{"compound": "4H-Au", "space_group": "P6₃/mmc", "method": "DFT (PBEsol)", "volume per atom [Å3/atom]": 17.0, "experiment": "Au (Fm-3m): volume 16.96 Å³/atom (diffraction)"}